Simulation summary

BaPdP (No. 194) | HSE06 | calculated E_gap 0.00 eV
Ca3Sb2S4Te2 (R-3m), -0.75% biaxial strain in the (0001) plane | HSE06+D3(BJ) | calculated E_gap 1.48 eV
post-perovskite calcium stannate | LDA | calculated E_gap 2.74 eV [measured: CaSnO3 (Pnma): band gap = 4.4 eV (powder, diffuse reflectance)]
Ti2Se (P4/nmm), on the lattice of Zr2Se | LDA | calculated E_gap 0.00 eV
Ba2Ag2S2Se (No. 12), (001) in-plane biaxial strain of +1.5% | HSE06 | calculated E_gap 1.99 eV
rock-salt scandium monoselenide (No. 225), +1.5% biaxial strain parallel to (110), zero out-of-plane strain | HSE06 | calculated E_gap 0.00 eV
bismuth selenobromide (BiSeBr) (No. 11), [010]–[100] shear strain: +1.12% | HSE06+D3 | calculated E_gap 1.93 eV [measured: unstrained BiSeBr (Pnma): band gap = 1.5 eV (experimental value quoted from Springer Materials)]
HZO (HfZrO4) (No. 119), external pressure of 7.5 GPa | HSE06 | calculated E_gap 5.52 eV
HgAs2S4 (C2/m) | HSE06 | calculated E_gap 2.23 eV
In2AlNAs2 (P3m1) | HSE06 | calculated E_gap 0.00 eV
Rh3Zn2In (No. 123) | HSE06 | calculated E_gap 0.00 eV
AgSn2Te3 (No. 71) | r2SCAN+rVV10 | calculated E_gap 0.00 eV
Mo3CuAl2 (No. 6), keeping the Ti3CuAl2 lattice | HSE12+SOC | calculated E_gap 0.00 eV
Mo6PtRh (No. 200) | HSE03 | calculated E_gap 0.00 eV
corundum-type gallium oxide, (10-10) in-plane biaxial strain of +1% | PBEsol | calculated E_gap 2.53 eV [measured: unstrained Ga2O3 (α, corundum, R-3c): band gap = 5.1 eV]
Ga2Al3N5 (No. 160) | HSE12+SOC | calculated E_gap 4.61 eV [measured: Al0.6Ga0.4N (alloy, wurtzite, P63mc): band gap = 4.72 eV (film, 295 K, optical transmission)]